Simulation summary

Task: estimate the DFT-PBEsol result for rock-salt KBr (Fm-3m).
Answer: mean atomic volume 35.2 Å³ per atom
In experiments on KBr (Fm-3m), the volume is 35.94 Å³/atom (diffraction).

Q: What does DFT-HSE06 give for NiB (nickel boride) (Cmcm)?
A: The calculated VBM–CBM gap is 0.00 eV.
When it is measured, the band gap is 0 eV (metallic, no gap).

Task: estimate the optPBE-vdW result for TiPdAu intermetallic (Cmmm) (1/1 SL).
Answer: mean atomic volume 16.5 Å³ per atom

Q: What does DFT-r2SCAN give for FeCo₃Ga₂ intermetallic (Cmmm)?
A: The net spin moment is 0.97 μ_B/atom.